Calculated properties

## SrPt4Si4 [I422]
r2SCAN results
magnetic moment: 0.00 Bohr magnetons per atom

## ScTh2Te4 [C2/m]
r²SCAN+rVV10 results
mean atomic volume: 32.1 A^3/atom

## BiTl3Hg [Cmmm]
r²SCAN+rVV10 results
heat of formation: -0.02 eV per atom

## MoCuCsS4 [I-4]
r²SCAN+rVV10 results
bulk modulus B: 23 GPa
shear modulus G: 14 GPa
tensile modulus: 36 GPa

## Zn2TlSbTe4 [P-3m1]
r²SCAN+rVV10 results
mean atomic volume: 31.4 A^3/atom

## SnAlAgS4 [I-4]
at 0 K, r²SCAN+rVV10 results
max. clamped EO coefficient rij: 4.44 pm/V
highest clamped EO figure of merit n³r: 58.7 pm/V
clamped n³r/ε in the optimal direction (ε parallel to the applied field): 7.36 pm/V

## BaTeF6 [Fdd2]
r²SCAN, for one domain at 0 K results
absolute value of the piezoelectric charge constant d33 along the c axis: 18.3 pC/N

## GaBAs2 [I-42d]
PET-OMAD, harmonic (on a structure that the potential relaxed and DFT didn't) results
frequency of the softest zone-centre optic mode with a machine-learning interatomic potential (negative when imaginary): 106 cm-1
ML-potential frequency of the top Gamma-point phonon excluding the LO shift: 617 cm-1
lowest phonon frequency at cell-doubling wavevectors from a machine-learning potential (negative if imaginary): 79 cm-1
frequency of the most unstable phonon mode with a machine-learned interatomic potential (negative, or 0 if all modes are stable): 0 cm-1
phonon ω_max (MLIP): 617 cm-1
average vibrational frequency calculated with a machine-learned force field: 287 cm-1

## PtKO3 [Pm-3m]
r2SCAN results
D_calc: 7.49 g cm⁻³
energy above the lowest-energy combination of other phases: 313 meV atom⁻¹
E_coh: 3.69 eV per atom
D(EF): 0.52 per eV per atom

## Al6Zn3Ni2Ba [P6/mmm]
phonons alone in PBEsol, at 300 K results
electron λ_mfp(300 K): 10.1 nm

## Ba2Mn2SbAsF2 [P4/nmm]
r2SCAN results
heat of formation: -2.15 eV per atom

## SrAlSiH [P-3m1]
an independent-particle absorption spectrum (r²SCAN+D3, shifted to HSE06's gap) results
ion-clamped dielectric constant within the independent-particle approximation (IPA): 12.16
absorption coefficient at 1310 nm: 3.52 per μm
difference in optical absorption threshold between polarizations: 0.01 eV
calculated blueshift of the optical absorption onset from the electronic band gap: 0.14 eV

## Ni4Lu2SiP3 [P4mm]
r2SCAN results
heat of formation: -1.02 eV per atom

## Ba2ZrS4 [Cmce]
HSE06 results
calculated band gap Eg: 1.52 eV

## BaTl2S2 [R-3m]
r2SCAN results
mean atomic volume: 32.1 A^3/atom

## SnCu2Mg [Fm-3m]
PBE results
D_calc: 6.78 g cm⁻³
energy above the lowest-energy combination of other phases: 121 meV atom⁻¹
E_coh: 2.96 eV per atom
D(EF): 0.30 per eV per atom

## Hf2ON2 [Ibca]
r2SCAN results
calculated Kane parameter Ep for the transition across the lowest direct bandgap: 0.00 eV

## dicesium disulfide [Immm]
r²SCAN+rVV10 results
D_calc: 3.30 g cm⁻³
energy above the lowest-energy combination of other phases: 12 meV atom⁻¹
E_coh: 3.08 eV per atom
experiment: density 3.83 g/cm³

## SnTl2I4 [Pbam]
HSE06 results
calculated band gap Eg: 2.48 eV

## disodium peroxide [P-62m]
r²SCAN+rVV10 results
calculated Kane parameter Ep for the transition across the lowest direct bandgap: 0.47 eV

## Hg2SnF4 [I4/mmm]
HSE06 with spin-orbit coupling results
signed inversion gap at the HSE06 level (positive if normal, negative if inverted): -2.38 eV
SOC-included electronic gap at the HSE06 level: 0.00 eV
topologically nontrivial band gap calculated with HSE06: 0.00 eV

## silver monoiodide [Cmcm]
r2SCAN results
mean atomic volume: 30.0 A^3/atom
experiment: AgI (P6mm): volume 34.45 Å³/atom (diffraction)

## LiBiSb2 [P-3m1]
r2SCAN results
width of the photon-energy range with indefinite permittivity: 0.00 eV
CIELAB chroma C*ab: 1
lightness index L*: 98
redness (a*): 0.00
b* component in CIE L*a*b* color space: 1
smallest principal value of ħω_p: 9.26 eV

## indium(II) telluride [P4/nmm]
r²SCAN+rVV10 results
mean atomic volume: 30.8 A^3/atom
experiment: InTe (Fm-3m): volume 29.22 Å³/atom (diffraction)

## AlBiSr2O6 [R-3]
HSE06 results
calculated band gap Eg: 2.15 eV

## Nb2O3BrCl3 [Pna21]
r2SCAN results
magnetic moment: 0.00 Bohr magnetons per atom

## In2ScNaF6 [Fm-3m]
HSE06 results
calculated Eg^dir: 4.20 eV

## Ga3Mg4Sr [P4/mmm]
PBEsol results
mean atomic volume: 23.0 A^3/atom

## D023 ZnCu3 [I4/mmm]
r2SCAN results
heat of formation: -0.08 eV per atom
experiment: ZnCu3 (phase not stated): formation enthalpy -30.1 kJ/mol (298 K)

## U3TmK3O12 [R-3m]
r2SCAN results
shear modulus G: 68 GPa
tensile modulus: 174 GPa

## ZrP2O6 [R-3]
vdW-DF3-opt2 results
calculated band gap Eg: 4.29 eV

## NiTiB [Cmcm]
r2SCAN results
highest Γ-point phonon frequency without LO–TO splitting: 843 cm-1
lowest optical phonon frequency: 189 cm-1
root mean square phonon frequency ω_rms: 398 cm-1